Calculated properties

Ti₂YN (P6₃/mmc, hexagonal) was studied in DFT-PBEsol, where its E_f equals -0.85 eV atom⁻¹. Experimentally, GaP (F-43m) has an electron mass of 0.25 m_e (n-type, cyclotron mass, B along [100], pulsed-field cyclotron resonance). zinc-blende GaP (F-43m) (+2.4% biaxial strain in the (001) plane, other dimensions held) was studied in revPBE (remark: doubtful), where its conduction-band effective mass equals 0.10 mₑ. ordered In₀.₂₅Ga₀.₂₅Al₀.₅N (I4̄, tetragonal) was studied in PBE0@PBE, where its calculated energy band gap equals 3.92 eV. Within r2SCAN+rVV10, full-Heusler HfNi₂Sn (Fm3̄m, cubic) is found to have an electronic density of states near the Fermi level (within about 0.2 eV) of 0.485 states/eV per atom and a mean carrier speed at the Fermi energy of 4.256 10⁵ m/s. Within SevenNet-l3i5 (machine-learned potential), K₂CaF₄ (I4/mmm, tetragonal) is found to have a C44 of 17.83 GPa, a polycrystalline Poisson's ratio ν (Hill average) of 0.263, a longitudinal acoustic velocity (polycrystalline average) of 5.167 km s⁻¹, a polycrystalline shear wave velocity of 2.929 km s⁻¹ and a θ_D from the mean sound velocity of 361.4 K. In the lab, W (Im-3m) shows a density of 19.3 g/cm³ (cubic) and a = 3.165 Å (bcc, 298 K, average of several determinations, X-ray diffraction). alpha-wolfram was studied in DFT-PBEsol, where its ρ equals 19.45 g/cc, its nearest-neighbor distance averaged over all atoms equals 2.732 Å, its lattice parameter a equals 3.154 Å and its mean interatomic distance between tungsten and its 8 nearest neighbouring atoms equals 2.732 Å. Within rev-vdW-DF2, Ge2STe (R3m) (-0.75% biaxial strain in the (0001) plane) is found to have a calculated energy band gap of 0.52 eV. Within DFT (r2SCAN), zinc-blende Si₀.₅Ge₀.₅ (under biaxial strain of -1% in the (001) plane) is found to have a conduction-band effective mass of 0.26 mₑ. Within GW (G₀W₀@PBE), alpha-lithia (at 4 GPa) is found to have a calculated min. direct gap of 8.284 eV. Within DFT-PBEsol, Hf₃MoN₄ (P6̄m2, hexagonal) is found to have an E_f of -1.39 eV atom⁻¹. TiMoGe (P3m1, trigonal) was studied in DFT-PBEsol, where its bulk modulus B equals 156 GPa. In the lab, RbCl (Fm-3m) shows a highest zone-centre phonon of 118 cm⁻¹ (film, far-infrared transmission). Within DFT-PBE, rock-salt rubidium chloride (remark: without LO-TO splitting) is found to have a highest phonon wavenumber at q = 0 (without LO–TO splitting) of 103 1/cm. Within SevenNet-0 (machine-learned potential), NaInO₂ (sodium indate) (R3̄m, rhombohedral) (ε_[0001] = -0.75%, uniaxial) is found to have an atomic volume of 12.9 Å3/atom. Within PBEsol on HSE06 bands + spin-orbit coupling, BaAlGeH (P3m1) (-0.8% uniaxial strain along [0001]) is found to have a directionally averaged electron mobility at 300 K of 136.5 cm² V⁻¹ s⁻¹, a μ_n (∥ stress, 300 K) of 48.93 cm² V⁻¹ s⁻¹, a mean transverse electron mobility (⊥ to the loading axis, 300 K) of 180.2 cm² V⁻¹ s⁻¹, a μ_h (300 K, directional average) of 167.6 cm² V⁻¹ s⁻¹, a μ_h along the stress axis at 300 K of 86.37 cm² V⁻¹ s⁻¹ and a 300 K mobility of holes averaged over directions perpendicular to the stress of 208.3 cm² V⁻¹ s⁻¹. La₄P₃Te (Pm3̄m, cubic) was studied in DFT (LDA), where its E_f equals -1.54 eV atom⁻¹. Within PBE+D3(BJ), BaSi (barium monosilicide) (Cmcm, orthorhombic) (cell parameters taken from SrSi) (remark: doubtful) is found to have an electronic density of states near the Fermi level (within about 0.2 eV) of 0.239 states/eV per atom. GeSi3 (P3m1) (-2% biaxial strain in the (0001) plane) was studied in DFT (r2SCAN), where its strain energy per atom equals 12.47 meV/atom and its average in-plane stress (tensile positive) equals -4.945 GPa. zinc-blende GaAs (F-43m) (+3% uniaxial strain along [001], other dimensions held) was studied in DFT-PBEsol, where its strain energy per atom equals 6.839 meV/atom and its stress along the uniaxial loading direction (positive for tension) equals 3.180 GPa. Pd (palladium) (Fm3̄m, cubic) (uniaxial strain ∥ [001]: +2.4%, transverse dimensions constant) was studied in DFT-PBEsol, where its nearest-neighbor distance averaged over all atoms equals 2.740 Å, its distance from palladium to the closest atom in its first coordination shell equals 2.740 Å and its maximum distance from Pd to its first-shell neighbors equals 2.773 Å. Within DFT-PBEsol, CdInAlO₄ (R3m, rhombohedral) is found to have a C13 of 127.2 GPa, a C33 of 290.9 GPa, a C44 of 23.94 GPa, a polycrystalline Poisson's ratio ν (Hill average) of 0.388, a longitudinal acoustic velocity (polycrystalline average) of 5.909 km s⁻¹ and a polycrystalline shear wave velocity of 2.525 km s⁻¹. Within PBE+D3(BJ), 2H-SnS2 (P-3m1) (+2% biaxial strain in the (0001) plane) (remark: doubtful) is found to have a lattice strain Δd/d_0 of the (0001) planes of -1.756 %. In the lab, unstrained PtCu3 (cubic, Pm-3m) shows a = 3.717 Å. Within DFT-PBEsol, L12 PtCu₃ (under biaxial strain of -0.75% in the (111) plane) is found to have a lattice parameter a of 3.657 Å, a ρ of 13.10 g/cc, a nearest-neighbor distance averaged over all atoms of 2.574 Å, a distance from copper to the closest atom in its first coordination shell of 2.574 Å, a maximum distance from Cu to its first-shell neighbors of 2.598 Å and a lattice strain Δd/d_0 of the (111) planes of 0.670 %. Experiment gives unstrained BP (zincblende, F-43m) an electron mass of 0.67 m_e (300 K). Within DFT (r2SCAN), cubic boron monophosphide (under biaxial strain of -4.5% in the (111) plane) is found to have a conduction-band effective mass of 0.34 mₑ. HInO₂ (Pmn2₁, orthorhombic) was studied in DFT-PBEsol, where its bulk modulus B equals 137 GPa. rock-salt SrSe (Fm-3m) (+6.75% shear strain between [001] and [110]) was studied in PET-OMAD-S (machine-learned potential), where its strain energy per atom equals 8.236 meV/atom and its shear stress τ equals 1.333 GPa. Within DFT-PBEsol, RuNi (R-3m) is found to have a lattice parameter a of 2.587 Å, a lattice parameter c of 12.45 Å, a ρ of 11.02 g/cc and a nearest-neighbor distance averaged over all atoms of 2.557 Å. KScTe₂ (R3̄m, rhombohedral) was studied in PET-MAD-S 1.6 (machine-learned potential), where its polycrystalline shear modulus in the Voigt-Reuss-Hill approximation equals 24.17 GPa, its aggregate Young's modulus Y (VRH) equals 54.04 GPa, its C11 equals 58.18 GPa, its C12 equals 9.28 GPa, its C13 equals 8.08 GPa and its C33 equals 46.33 GPa. In the lab, KO3Br (R3m) shows a volume of 16.95 Å³/atom (diffraction). Within SevenNet-0 (machine-learned potential), KO3Br (R3m) is found to have an atomic volume of 18.5 Å3/atom. Measurements on ScAl2 (Fd-3m) find a density of 3.017 g/cm³ (X-ray density) and a = 7.579 Å (MgCu2 type). Within DFT-PBEsol, C15 ScAl₂ is found to have a ρ of 3.078 g/cc, a nearest-neighbor distance averaged over all atoms of 2.815 Å, a lattice parameter a of 7.530 Å and a Sc-site bond length averaged over the 16 nearest neighbours of 3.156 Å. Within DFT (LDA), ZrVN₂ (R3̄m, rhombohedral) is found to have a softest optical mode frequency at q = 0 (negative if unstable) of 169.6 1/cm. Within DFT-PBE, B2 titanium monoaluminide (Pm3̄m, cubic) is found to have an electronic density of states near the Fermi level (within about 0.2 eV) of 1.177 states/eV per atom and a mean carrier speed at the Fermi energy of 2.734 10⁵ m/s. Within DFT-PBEsol, antiperovskite MgCNi₃ (under biaxial strain of -1.2% in the (001) plane) is found to have a ρ of 6.678 g/cc, a nearest-neighbor distance averaged over all atoms of 2.025 Å, a distance from magnesium to the closest atom in its first coordination shell of 2.635 Å, a maximum distance from Mg to its first-shell neighbors of 2.662 Å and a lattice strain Δd/d_0 of the (001) planes of 0.801 %.